Calculated properties

DFT (PBEsol) gives Sc2GeTe (P63/mmc, No. 194) (+3.6% uniaxial strain along [11-20], other dimensions held) (remark: without LO-TO splitting) an ω_max(Γ) of 254 cm-1.
DFT (PBEsol) gives HgZnSSe (P3m1) (+2% biaxial strain in the (0001) plane) (remark: without LO-TO splitting) an ω_max(Γ) of 266 cm-1.
rev-vdW-DF2 gives YInSe3 (R3m, No. 160) (remark: without LO-TO splitting) an ω_max(Γ) of 236 cm-1.
PET-OMat-S (machine-learned potential) predicts that MoNiGe2 (P4mm, No. 99) (remark: without LO-TO splitting) has an ω_max(Γ) of 231 cm-1.
r2SCAN meta-GGA gives 2H-copper(I) aluminate (P63/mmc, No. 194) (-1.5% uniaxial strain along [1-100]) (remark: without LO-TO splitting) an ω_max(Γ) of 872 cm-1. In experiments on unstrained CuAlO2 (delafossite, R-3m), the highest zone-centre phonon is 767 cm⁻¹ (powder, Raman spectroscopy).
HSE06 hybrid DFT predicts that TaNbMo3 (R3m, No. 160) (remark: without LO-TO splitting) has an ω_max(Γ) of 253 cm-1.
r2SCAN+D3(BJ)-ATM predicts that magnesium sulphide (MgS) (R3m, No. 160) (remark: without LO-TO splitting) has an ω_max(Γ) of 384 cm-1. As measured, MgS (Fm-3m) has a highest zone-centre phonon of 240 cm⁻¹ (infrared spectroscopy).
DFT (PBEsol) gives HfV3Si2C2 (P3m1, No. 156) (remark: without LO-TO splitting) an ω_max(Γ) of 664 cm-1.
r2SCAN meta-GGA gives AgZnAsSe4 (I-4, No. 82) (remark: without LO-TO splitting) an ω_max(Γ) of 279 cm-1.
DFT (PBEsol) gives zinc-blende Si0.5Ge0.5 (+0.75% uniaxial strain along [110]) (remark: without LO-TO splitting) an ω_max(Γ) of 406 cm-1. Measurements on Si0.5Ge0.5 (diamond-type random alloy, Fd-3m) find a highest zone-centre phonon of 490 cm⁻¹ (film, 300 K, Raman scattering).
MACE-MPA-0 (machine-learned potential) predicts that AuPt2Zn (I-4m2, No. 119) (-3% biaxial strain in the (001) plane) (remark: without LO-TO splitting) has an ω_max(Γ) of 158 cm-1.
r2SCAN meta-GGA predicts that yttrium scandate (YScO3) (Imma, No. 74) (at 15 GPa) (remark: without LO-TO splitting) has an ω_max(Γ) of 785 cm-1.
PET-MAD-S 1.6 (machine-learned potential) predicts that W2VSi2Ge (Cmmm, No. 65) (remark: without LO-TO splitting) has an ω_max(Γ) of 414 cm-1.
HSE06 hybrid DFT predicts that ZnO (F-43m) (-2.4% uniaxial strain along [110]) (remark: without LO-TO splitting) has an ω_max(Γ) of 404 cm-1. When unstrained ZnO (P63mc) is measured, the highest zone-centre phonon is 551.7 cm⁻¹ (single crystal, 10 K, inelastic neutron scattering).
PET-OMAD-S (machine-learned potential) predicts that V8Pd (I4/mmm, No. 139) (at 3 GPa) (remark: without LO-TO splitting) has an ω_max(Γ) of 306 cm-1.
HSE06 hybrid DFT predicts that BaRu2C2 (I4/mmm, No. 139) (remark: without LO-TO splitting) has an ω_max(Γ) of 545 cm-1.
PET-OMat-S (machine-learned potential) gives Co3PtMn4 (Im-3m, No. 229) (remark: without LO-TO splitting) an ω_max(Γ) of 300 cm-1.
r2SCAN meta-GGA predicts that In6P4SbAs (Cm) (remark: without LO-TO splitting) has an ω_max(Γ) of 321 cm-1.
PET-OMat-S (machine-learned potential) gives Sr3FeCu2O6 (C2/m, No. 12) (on the lattice of Ca3FeCu2O6) (remark: without LO-TO splitting) an ω_max(Γ) of 577 cm-1.
r2SCAN meta-GGA predicts that Zr2Pt2AlSb (I-42d, No. 122) (on the lattice of Zr2Ni2AlSb) (remark: without LO-TO splitting) has an ω_max(Γ) of 368 cm-1.
DFT (PBEsol) predicts that SrPtBi2 (Cmmm, No. 65) (remark: without LO-TO splitting) has an ω_max(Γ) of 153 cm-1.
PET-MAD-S 1.6 (machine-learned potential) predicts that ZrTiGe2Sb2 (P4mm, No. 99) (remark: without LO-TO splitting) has an ω_max(Γ) of 247 cm-1.
PET-OMAD-S+D3(BJ) (machine-learned potential) gives Mg2GeSiN4 (I-4, No. 82) (remark: without LO-TO splitting) an ω_max(Γ) of 816 cm-1.
HSE06 hybrid DFT predicts that KAlSnO4 (I-4, No. 82) (remark: without LO-TO splitting) has an ω_max(Γ) of 864 cm-1.